First-principles data

compound	symmetry	system	method	volume [Å³/atom]	experiment
Co3Ag2Cu3	#156	-	r2SCAN	12.8	-
Zr2Ti2PdPt3Si4	#42	-	r²SCAN+D3(BJ)	17.6	-
VCl3	R-3c	-	r2SCAN	21.3	VCl3 (R-3): volume 22.62 Å³/atom (diffraction)
Hf3Al2B4	#155	uniaxial [1-100] strain of +1.6%	HISS	12.4	-
Cr3MnSn2	#99	-	HSE06	13.8	-
Cd4Zn2Se5Te	#156	pressure: 2 GPa	HISS+SOC	26.6	-
BiSbSe3	R3m	at 3 GPa	PET-OMat-S+D3(BJ) (machine-learned potential)	25.7	-
BeZn2Se2Te	#156	-	PBEsol	22.3	-
Hf4N4At3Br	#42	-	HSE06+D3(BJ)	23.2	-
ScSbSe3	#11	-	PET-OMat-S (machine-learned potential)	28.4	-
MgTaIr2	Fm-3m	-	r2SCAN	15.5	-
Ca2SbBr	#166	-	mBEEF	33.2	-
Cd3Zn2S4Te	#160	-	r2SCAN	24.8	-
CsRb2I3	#164	-	PET-MAD-S 1.6 (machine-learned potential)	53.1	-
Zr4PtZn	#65	-	PBEsol	19.6	-
Cs2KPdCl5F	#8	-	PBEsol	28.0	-
Nb4RuAlC2	P-6m2	-	LDA	13.9	-
Mg2CdSe3	#9	-	MACE-MPA-0+D3(BJ) (machine-learned potential)	26.9	-
Ca3ZnO4	#65	uniaxial [001] strain of -1.6%	rigid-ion Morse (force field)	12.5	-
MgY2GeN4	#121	-	vdW-DF-cx	15.2	-
PdSO4	#15	-	PET-OMAD-S (machine-learned potential)	14.6	-
Ta2O5	#12	-	PET-OMAD-S+D3(BJ) (machine-learned potential)	13.7	Ta2O5 (Pmmm): volume 12.73 Å³/atom (diffraction)
InSb3STe2Se3	#8	-	rVV10	29.4	-
TiIrZnAl	F-43m	-	BLYP	15.2	-
ZrAgSn	#107	-	r²SCAN+D3(BJ)-ATM	20.8	-
In2Al2NP3	#25	uniaxial [010] strain of +3%	rVV10	20.9	-
Ag3AuTeSe	#146	+0.8% (0001) biaxial strain	HSE06	24.7	-
AgZnF3	Pm-3m	-	PET-MAD-S 1.6 (machine-learned potential)	12.6	volume 11.77 Å³/atom (diffraction)
Pb2SnS2Te	#164	pressure: 2 GPa	PBEsol	26.4	-
TiAu4Zn3	#123	-	PBEsol	15.7	-
Ba2ZnO2Br2	#12	-	LDA	22.6	-
CdS	P42/mnm	-	r²SCAN+D4	26.3	CdS (F-43m): volume 24.81 Å³/atom (diffraction)